Simulation summary

interface of Si$_{0.625}$Ge$_{0.375}$ with Si$_{0.1875}$Ge$_{0.8125}$ on a (001) Si$_{0.625}$Ge$_{0.375}$ substrate by HSE06 with spin–orbit coupling → electron barrier from the first layer into the second 0.220 eV, hole barrier from the first layer into the second -0.457 eV, calculated first layer's gap 0.990 eV, calculated second layer's gap 0.753 eV
Xe(100) (Fm$\bar{3}$m)/RuTe$_2$(100) (Pa$\bar{3}$) heterostructure by r2SCAN+rVV10 with HSE06 band edges → valence offset (film less substrate) -3.03 eV, conduction offset (film less substrate) 3.24 eV
Im-3m Mo(110) on Pnma YAlO3(001) by r2SCAN+rVV10 with HSE06 band edges (remark: this method failed a lab check: a barrier's change between two metals on one substrate) → electron barrier 3.24 eV, hole barrier 4.12 eV
HfB$_{12}$(110) (Fm$\bar{3}$m) on top of ZnS(110) (F$\bar{4}$3m) by r2SCAN+rVV10 → shortest distance across 1.91 Å
MnB (Cmcm) by DFT (r2SCAN) → volume 8.3 Å³/atom [lab value: MnB (Pnma): volume = 8.58 Å³/atom (diffraction)]
CaS(100) (Fm$\bar{3}$m) on top of NaInSe$_2$(10$\bar{1}$4) (R$\bar{3}$m) by r2SCAN+rVV10 → work of separation 0.927 J/m², shortest distance across 2.77 Å, interface dipole -0.959 eV
InP(110) (F$\bar{4}$3m)/SrZrO$_3$(001) (Pnma) heterostructure by r2SCAN+rVV10 with HSE06 band edges → valence offset (film less substrate) 2.93 eV, conduction offset (film less substrate) -0.987 eV
Fm-3m NiSi2(111) on Fm-3m NaF(100) by r2SCAN+rVV10 (remark: this method failed a lab check: work of separation) → work of separation 0.337 J/m²
Ti$_8$Ga$_4$N (P4/mmm), (1 1 2) surface by DFT (r2SCAN) → surface energy 2.03 J/m2
Na2SrLa2ZrTi2O11 (P4bm) by DFT (r2SCAN) → density 5.03 g/cm³, energy above competing phases 64 meV/atom, cohesive energy 6.34 eV/atom
Fm-3m NaBr(100) on P21/c Ag2SiS3(001) by r2SCAN+rVV10 with HSE06 band edges → valence offset (film less substrate) -1.19 eV, conduction offset (film less substrate) 1.64 eV
amorphous Nb$_2$O$_5$/GaN by r2SCAN with hybrid band edges (remark: a learned potential made the glass; this method failed a lab check: barrier for electrons) → electron barrier 0.726 eV
Sr$_2$BeSi$_2$O$_7$ (P$\bar{4}$2$_1$m), (2 0 1) surface, against: Si by band alignment in DD-RSH-CAM (as a correction to r2SCAN) (remark: about 1.1 eV more on a face of like energy) → barrier for electrons from silicon by DD-RSH-CAM 3.92 eV
OsAl$_2$(001) (I4/mmm)/Bi$_{12}$SiO$_{20}$(100) (I23) heterostructure by r2SCAN+rVV10 with HSE06 band edges → valence offset (film less substrate) 1.77 eV, conduction offset (film less substrate) -0.569 eV
Fm-3m LiBr(110) on P6/mmm Li3N(10-10) by r2SCAN+rVV10 with HSE06 band edges → valence offset (film less substrate) -3.73 eV, conduction offset (film less substrate) 0.394 eV
MgAl2Te4 (Fd-3m) by HSE06 with spin-orbit coupling where it matters, at 300 K → density-of-states mass of the electrons in HSE06 0.30 mₑ
MoSi$_2$ on top of InP(110) by DFT (r2SCAN) → interface energy 1.72 J/m²
Sc3Hf3BeGe2 (P-62m) by DFT-PBEsol → shear modulus 51 GPa, Young's modulus 130 GPa
interface of In$_{0.625}$Al$_{0.25}$Ga$_{0.125}$As with In$_{0.25}$Al$_{0.75}$As$_{0.8125}$Sb$_{0.1875}$ on a (001) InP substrate by HSE06 with spin–orbit coupling → electron barrier from the first layer into the second 0.670 eV, hole barrier from the first layer into the second 0.0580 eV, calculated first layer's gap 0.924 eV, calculated second layer's gap 1.65 eV
TiO$_2$(112) (I4$_1$/amd) on top of CaWO$_4$(001) (I4$_1$/a) by r2SCAN+rVV10 → work of separation 1.60 J/m², shortest distance across 2.15 Å, interface dipole 0.968 eV
Ti(0001) on ZrO2-ended BaZrO3(001) (cubic perovskite structure) by r2SCAN+rVV10 → spacing 1.38 Å
Fm-3m TiN(100) on Pnma Ni2Si(001) by r2SCAN+rVV10 → work of separation 2.26 J/m², shortest distance across 1.86 Å, contact potential -1.85 eV
amorphous LaO$_{0.91}$N$_{0.39}$/GaN by r2SCAN with hybrid band edges (remark: a learned potential made the glass; this method failed a lab check: barrier for electrons) → electron barrier 0.331 eV
MgBr$_2$(0001) (P$\bar{3}$m1) on top of SbI$_3$(0001) (R$\bar{3}$) by r2SCAN+rVV10 → work of separation 0.173 J/m², shortest distance across 3.76 Å, interface dipole -0.0546 eV
CaSe(100) (Fm$\bar{3}$m)/InGaAs$_2$(001) (P$\bar{4}$m2) [zincblende (100)] heterostructure by r2SCAN+rVV10 with HSE06 band edges → valence offset (film less substrate) -1.48 eV, conduction offset (film less substrate) 0.803 eV
ZnO(10$\bar{1}$0) (P6$_3$mc) on top of MgSiN$_2$(100) (Pna2$_1$) by r2SCAN+rVV10 → work of separation 3.61 J/m², shortest distance across 1.72 Å, interface dipole 0.00344 eV
Ta$_5$Ga$_3$N (P6$_3$/mcm) by DFT (r2SCAN) → shear modulus 130 GPa, Young's modulus 325 GPa
Al0.1875Ga0.8125N/In0.125Ga0.875N on Al0.1875Ga0.8125N(0001) by HSE06 with spin–orbit coupling (remark: this method failed a lab check: barrier for holes) → hole barrier from the first layer into the second -0.301 eV
Al$_2$VO$_4$ (Imma) by DFT (r2SCAN) → density 4.19 g/cm³, cohesive energy 6.27 eV/atom
FeCo(110) (Pm$\bar{3}$m) on top of NaCl(100) (Fm$\bar{3}$m) by r2SCAN+rVV10 (remark: this method failed a lab check: work of separation) → work of separation 0.431 J/m²
NiSi$_2$(111) (Fm$\bar{3}$m) on a B(10$\bar{1}$1) (R$\bar{3}$m) substrate by r2SCAN+rVV10 with HSE06 band edges (remark: this method failed a lab check: a barrier's change between two metals on one substrate) → electron barrier 1.66 eV, hole barrier 0.397 eV
D019 Ni$_3$In by DFT (r2SCAN) → largest atomic moment 0.43 μB, magnetisation 0.00 T, size of the spin polarisation at Fermi level 0.00 %, lead of parallel spins over the best other order -5 meV per magnetic atom